Simulation summary

According to HISS, Ca3SiO in Pm-3m has a computed widest DOS gap near the Fermi level EF of 0.683 eV and a computed energy of the lowest unoccupied state relative to the highest occupied state of 0.683 eV. In the lab, Ca3SiO (Pnma) shows a band gap of 0.87 eV (powder, diffuse reflectance).